First-principles data

Compound  Symmetry  Case  Method  Remark  Result  measured
BaPbSr2Hf4O12  I4/mmm  +0.5% biaxial strain in the (001) plane  r²SCAN  -  unit cell dimension a 5.860 angstrom; unit-cell edge length c 16.46 angstrom; volumetric mass density 8.380 g/cc; mean distance to the closest neighbouring atom 2.227 angstrom; minimum first-shell coordination distance d_min of O 2.040 angstrom; distance from O to its farthest first-shell neighbor 2.074 angstrom  -
Ni10Ga3Al3  Pm  -  GGA-PBE  -  unit cell dimension a 5.036 angstrom; lattice parameter b 3.725 angstrom; unit-cell edge length c 10.07 angstrom; β angle of the conventional unit cell 95.90 deg  -
NiAl₅  C2/m  uniaxially strained by -4.5% along [100]  GGA-PBE  -  unit cell dimension a 13.49 angstrom; lattice parameter b 2.926 angstrom; unit-cell edge length c 4.785 angstrom; volumetric mass density 3.607 g/cc; mean distance to the closest neighbouring atom 2.615 angstrom; minimum first-shell coordination distance d_min of Al 2.578 angstrom  -
Ti₆AlSiC₄  P6̄m2  (0001)-plane biaxial strain: +2%  GGA-PBEsol  -  unit cell dimension a 3.108 angstrom; unit-cell edge length c 17.83 angstrom; volumetric mass density 4.345 g/cc; mean distance to the closest neighbouring atom 2.219 angstrom; minimum first-shell coordination distance d_min of Si 2.692 angstrom; distance from Si to its farthest first-shell neighbor 2.692 angstrom  unstrained Ti3Si0.5Al0.5C2 (alloy, P63/mmc): density = 4.35 g/cm³ (polycrystal, 298 K)
SnSi₃Ge₄  Cm  -  r²SCAN  -  unit cell dimension a 14.93 angstrom; lattice parameter b 3.998 angstrom; unit-cell edge length c 6.939 angstrom; volumetric mass density 4.459 g/cc; mean distance to the closest neighbouring atom 2.426 angstrom; β angle of the conventional unit cell 117.5 deg  -
SnCSi₂O₈  C2  6 GPa  GGA-PBE  -  unit cell dimension a 6.186 angstrom; lattice parameter b 6.233 angstrom; unit-cell edge length c 6.989 angstrom; volumetric mass density 3.881 g/cc; mean distance to the closest neighbouring atom 1.561 angstrom; minimum first-shell coordination distance d_min of Si 1.629 angstrom  -
RuAs₄  P2₁/c  (100)-plane biaxial strain: -2%  GGA-PBE  -  unit cell dimension a 5.174 angstrom; lattice parameter b 4.990 angstrom; unit-cell edge length c 7.419 angstrom; volumetric mass density 7.051 g/cc; mean distance to the closest neighbouring atom 2.434 angstrom; minimum first-shell coordination distance d_min of As 2.424 angstrom  -
spinel CoCr2O4  Fd-3m  -  GGA-PBEsol  -  unit cell dimension a 8.287 angstrom; volumetric mass density 5.297 g/cc; mean distance to the closest neighbouring atom 1.961 angstrom  a = 8.332 Å (powder), density = 5.14 g/cm³ (cubic)
Ag₃Cu₃Sn₂  Pm  (001)-plane biaxial strain: +2%  GGA-PBE  -  unit cell dimension a 5.040 angstrom; lattice parameter b 4.609 angstrom; unit-cell edge length c 5.938 angstrom; volumetric mass density 9.050 g/cc; mean distance to the closest neighbouring atom 2.742 angstrom; minimum first-shell coordination distance d_min of Cu 2.645 angstrom  -
PtCu₄Al₂  R3m  uniaxially strained by -0.8% along [0001]  GGA-PBEsol  -  unit cell dimension a 2.710 angstrom; unit-cell edge length c 43.30 angstrom; volumetric mass density 9.101 g/cc; mean distance to the closest neighbouring atom 2.526 angstrom; minimum first-shell coordination distance d_min of Pt 2.630 angstrom; distance from Pt to its farthest first-shell neighbor 2.710 angstrom  -
Ba₄PbTi₅O₁₅  P4/mmm  uniaxially strained by -1% along [110]  r²SCAN  -  unit cell dimension a 3.970 angstrom; unit-cell edge length c 19.98 angstrom; volumetric mass density 6.515 g/cc; mean distance to the closest neighbouring atom 2.146 angstrom; minimum first-shell coordination distance d_min of Ti 1.954 angstrom; distance from Ti to its farthest first-shell neighbor 2.012 angstrom  -
Cs₂AgBiIBr₅  I4mm  -  GGA-PBEsol  -  unit cell dimension a 7.937 angstrom; unit-cell edge length c 11.51 angstrom; volumetric mass density 5.079 g/cc; mean distance to the closest neighbouring atom 3.021 angstrom; minimum first-shell coordination distance d_min of Br 2.726 angstrom; distance from Br to its farthest first-shell neighbor 2.872 angstrom  -
Sn₄S₅Te₃  Cm  -  PBE+D3(BJ)  -  unit cell dimension a 25.36 angstrom; lattice parameter b 3.807 angstrom; unit-cell edge length c 6.617 angstrom; volumetric mass density 5.434 g/cc; mean distance to the closest neighbouring atom 2.685 angstrom; β angle of the conventional unit cell 103.1 deg  -
SbVTe₄  Pmn2₁  (001)-plane biaxial strain: -2%  PBE+D3(BJ)  -  unit cell dimension a 3.535 angstrom; lattice parameter b 6.314 angstrom; unit-cell edge length c 13.98 angstrom; volumetric mass density 7.272 g/cc; mean distance to the closest neighbouring atom 2.772 angstrom; minimum first-shell coordination distance d_min of Te 2.705 angstrom  -
CdMnSeTe  R3m  -  GGA-PBEsol  not the ground state  unit cell dimension a 4.362 angstrom; unit-cell edge length c 21.13 angstrom; volumetric mass density 5.351 g/cc; mean distance to the closest neighbouring atom 2.622 angstrom; minimum first-shell coordination distance d_min of Se 2.579 angstrom; distance from Se to its farthest first-shell neighbor 2.633 angstrom  -
YAlZrO5  Amm2  at 6 GPa  r²SCAN  -  unit cell dimension a 10.45 angstrom; lattice parameter b 3.826 angstrom; unit-cell edge length c 10.38 angstrom; volumetric mass density 4.593 g/cc; mean distance to the closest neighbouring atom 1.968 angstrom; average Y-site bond length (6 nearest neighbors) 2.189 angstrom  -
Ga4AlPAs4  Cm  -  GGA-PBEsol  -  unit cell dimension a 13.17 angstrom; lattice parameter b 3.973 angstrom; unit-cell edge length c 9.730 angstrom; volumetric mass density 4.770 g/cc; mean distance to the closest neighbouring atom 2.414 angstrom; β angle of the conventional unit cell 119.5 deg  -
Hf2CN  R-3m  -  GGA-PBEsol  -  unit cell dimension a 3.223 angstrom; unit-cell edge length c 31.48 angstrom; volumetric mass density 13.48 g/cc; mean distance to the closest neighbouring atom 2.254 angstrom; minimum first-shell coordination distance d_min of N 2.248 angstrom; distance from N to its farthest first-shell neighbor 2.311 angstrom  -
Ca2Sn2Se3Te3  Cm  -  GGA-PBEsol  -  unit cell dimension a 16.50 angstrom; lattice parameter b 5.112 angstrom; unit-cell edge length c 7.060 angstrom; volumetric mass density 5.278 g/cc; mean distance to the closest neighbouring atom 2.814 angstrom; β angle of the conventional unit cell 97.81 deg  -
NaCu₃O₂  R3̄m  2.5 GPa  GGA-PBEsol  -  unit cell dimension a 5.957 angstrom; unit-cell edge length c 8.122 angstrom; volumetric mass density 4.902 g/cc; mean distance to the closest neighbouring atom 1.865 angstrom  -
AuCuMn₂Sb₂  Cm  uniaxially strained by -0.5% along [001]  GGA-PBE  -  unit cell dimension a 7.646 angstrom; lattice parameter b 4.450 angstrom; unit-cell edge length c 7.636 angstrom; volumetric mass density 8.277 g/cc; mean distance to the closest neighbouring atom 2.656 angstrom; minimum first-shell coordination distance d_min of Mn 2.628 angstrom  -
Ta2W3N5  P-6m2  -  GGA-PBE  -  unit cell dimension a 2.908 angstrom; unit-cell edge length c 14.48 angstrom; volumetric mass density 15.40 g/cc; mean distance to the closest neighbouring atom 2.206 angstrom; minimum first-shell coordination distance d_min of Ta 2.219 angstrom; distance from Ta to its farthest first-shell neighbor 2.225 angstrom  -
Ga₄TeSe₂S  R3m  (0001)-plane biaxial strain: +4.5%  PBE+D3(BJ)  -  unit cell dimension a 3.986 angstrom; unit-cell edge length c 45.97 angstrom; volumetric mass density 4.699 g/cc; mean distance to the closest neighbouring atom 2.502 angstrom; minimum first-shell coordination distance d_min of Ga 2.445 angstrom; distance from Ga to its farthest first-shell neighbor 2.649 angstrom  -
MoSTe  R3m  -  PBE+D3(BJ)  -  unit cell dimension a 3.322 angstrom; unit-cell edge length c 19.08 angstrom; volumetric mass density 6.982 g/cc; mean distance to the closest neighbouring atom 2.514 angstrom; minimum first-shell coordination distance d_min of Mo 2.418 angstrom; distance from Mo to its farthest first-shell neighbor 2.707 angstrom  -